Formula	Space group	System	Theory	Remark	Result	observed
Ba2MgTiO5	Ima2, orthorhombic	-	r2SCAN+U	-	formation energy -3.12 eV per atom	-
YbS2	Fddd, orthorhombic	-	r2SCAN+D4	-	density 6.31 g/cm³; energy above competing phases 87 meV/atom; states at Fermi level 1.27 per eV per atom	-
NaY(SeO3)2	Pna21, orthorhombic	-	r²SCAN	-	electronic permittivity by r2SCAN 3.26	-
KBa2LaF8	I4/mmm	-	r²SCAN	-	net magnetic moment 0.00 μB per atom	-
Mn2Fe5Al	I4/mmm, tetragonal	-	r²SCAN	-	shear modulus 59 GPa; Young's modulus 155 GPa	-
Al2BiAs	I-42d	-	r2SCAN+rVV10	-	calculated least direct gap 1.21 eV	-
tetragonal strontium molybdate(VI)	-	-	r2SCAN with independent particles and HSE06's gap, where absorption reaches 1 per μm	-	photon energy at which absorption reaches 1 per μm 5.68 eV	-
BaMgGe	P4/nmm, tetragonal	-	r²SCAN	-	volume 29.0 Å³ per atom	volume = 28.42 Å³/atom (diffraction)
NiO	Fm-3m	-	Boltzmann equation in the hybrid HSE06	without scattering by spins	ratio of the best direction's lattice thermal conductivity to the worst's at 300 K by the Boltzmann equation in HSE06 1.00; lattice thermal conductivity in its worst direction at 300 K by the Boltzmann equation in HSE06 39.92 W/(m K); mean lattice thermal conductivity in HSE06 at 300 K 39.9 W/(m K)	thermal conductivity = 30 W/(m K) (300 K)
CaBeO2	P3121	-	r2SCAN, from the elastic constants	-	longitudinal sound speed of a polycrystal 8.98 km/s; shear sound speed of a polycrystal 5.18 km/s; Debye temperature from the elastic constants 782 K	-
Ti2VO4	C2/m, monoclinic	temperature: 300	Boltzmann equation in the hybrid HSE06	-	mean width of the phonons, as a share of their frequency, in HSE06 at 300 K 1.0 %; share of the lattice thermal conductivity that is tunnelling between modes at 300 K by the Boltzmann equation in HSE06 1.47 %	-
Zr4RhSi	I422	pair: Rh Si	PET-MAD, in a cluster expansion on structures that the potential relaxed and DFT didn't	not scaled to DFT	ordering energy by a learned potential's cluster expansion, scaled to DFT -12 meV per atom	-
low-temperature La2WO6	-	-	HSE06	-	static dielectric constant 34.8	-
AgCd2GaO4	I-42m, tetragonal	-	HSE06 with spin-orbit coupling where it matters, averaged at 300 K, over all directions	-	mean hole mass in HSE06 2.99 mₑ	-
ScInS3	Cmc21, orthorhombic	-	Boltzmann equation in the hybrid HSE06+D3	-	ratio of the best direction's lattice thermal conductivity to the worst's at 300 K by the Boltzmann equation in HSE06 5.11; share of the lattice thermal conductivity that is tunnelling between modes at 300 K by the Boltzmann equation in HSE06 2.28 %; mean width of the phonons, as a share of their frequency, at 300 K by the Boltzmann equation in HSE06 1.65 %; lattice thermal conductivity in its worst direction at 300 K by the Boltzmann equation in HSE06 1.70 W/(m K); mean lattice thermal conductivity in HSE06 at 300 K 5.54 W/(m K)	-
SrZnV(PO4)2	P-1, triclinic	(010) facet	r2SCAN+U	-	surface energy 0.78 J/m²	-
NiIrB	P21/m, monoclinic	-	r2SCAN, from the Fermi surface	-	mean plasma frequency 5.60 eV	-
OsAs4	C2/m, monoclinic	-	r²SCAN	-	net magnetic moment 0.00 μB per atom	-
Tm2CdPb3	Cmmm	-	r²SCAN	-	volume 26.3 Å³ per atom	-
Sc2GeTe	R-3m, rhombohedral	-	r2SCAN+rVV10	-	shear modulus 47 GPa; Young's modulus 115 GPa	-
Pr4SnBi2	I-42d, tetragonal	(112) facet	r2SCAN+rVV10	-	surface energy 1.03 J/m²	-
Cu2BeGeS4	I-42m, tetragonal	-	AMSET without the carriers' screening of phonons (r2SCAN's bands fitted to HSE06's, with spin-orbit coupling)	-	mobility with 10¹⁹ electrons per cm³ at 600 K by AMSET 37 cm²/(V s)	-
TaNi2Te2	Pnma, orthorhombic	-	r2SCAN+rVV10	-	density 9.27 g/cm³; energy above competing phases 4 meV/atom; cohesive energy 4.98 eV/atom; states at Fermi level 0.47 per eV per atom	-
ordered Mg0.2Cd0.8S	I-4, tetragonal	-	HSE06	-	lattice thermal conductivity along a at 300 K by the Boltzmann equation in HSE06 9.86 W/(m K); lattice thermal conductivity along b at 300 K by the Boltzmann equation in HSE06 9.86 W/(m K); lattice thermal conductivity along c at 300 K by the Boltzmann equation in HSE06 8.48 W/(m K); free path beyond which half of the heat is carried at 300 K by the Boltzmann equation in HSE06 269.5 nm; mean lattice thermal conductivity with one isotope of each element at 300 K by the Boltzmann equation in HSE06 9.62 W/(m K); share of the heat-carrying phonons' scattering that is by four-phonon collisions in HSE06 at 300 K 17.1 %	-